First-principles data

Compound; Space group; Functional; Result; experiment
Ba₄Au₃Ge₂₀; #223; RPBE; ΔHf -0.31 eV/atom; -
monoclinic NiP₂; -; r2SCAN+D4; "a 6.410 Å; b 5.563 Å; c lattice constant 5.582 Å; beta 119.28 degrees"; a = 6.374, b = 5.616, c = 5.629 Å (single crystal, 100 K, single-crystal X-ray diffraction, on the paper's own axes)
RbSb; P212121; rVV10; calculated smallest valence-to-conduction band separation at the same k-point 0.48 eV; band gap 0.88 eV
2H-WSe₂; -; HSE06+D3; ΔHf -0.64 eV/atom; formation enthalpy -190 kJ/mol (at 298 K)
distorted rutile MoO₂; -; optB86b-vdW; magnetic moment per atom 0.00 μB per atom; -
cubic FeS₂; -; r2SCANh; ΔHf -0.45 eV/atom; formation enthalpy -171.5 kJ/mol (298 K)
BaCuSF; #129; BLYP; ΔHf -2.12 eV/atom; -
LiNO₃; #167; optB86b-vdW; ΔHf -1.11 eV/atom; formation enthalpy -115.47 kcal/mol (298 K)
half-Heusler LaPdBi; -; r²SCAN; B0 75 GPa; -
1T-ZrS₂; -; r2SCAN+rVV10; highest zone-center phonon frequency with LO-TO splitting 350 cm⁻¹; -
chalcopyrite AgGaS2; I-42d; optB86b-vdW; "G_iso 17.3 GPa; polycrystalline Young's modulus E 47.7 GPa; isotropic Poisson ratio ν 0.379; elastic tensor component C11 86.0 GPa; elastic tensor component C12 59.0 GPa; elastic tensor component C13 57.4 GPa"; shear modulus 19 GPa, Young's modulus 52 GPa, Poisson's ratio 0.37, C11 87.9 GPa (tetragonal, single crystal, 298 K), C12 56 GPa (average of published measurements), C13 59.2 GPa (tetragonal, single crystal, 298 K)
YAB (YAl3(BO3)4); R32; HSE06+D3; "G_iso 92.7 GPa; polycrystalline Young's modulus E 243 GPa; isotropic Poisson ratio ν 0.310; elastic tensor component C11 432 GPa; elastic tensor component C12 223 GPa; elastic tensor component C13 104 GPa"; C11 404.7 GPa (295 K, ultrasonic pulse-echo), C12 211.4 GPa (295 K, ultrasonic pulse-echo), C13 97.5 GPa (295 K, ultrasonic pulse-echo)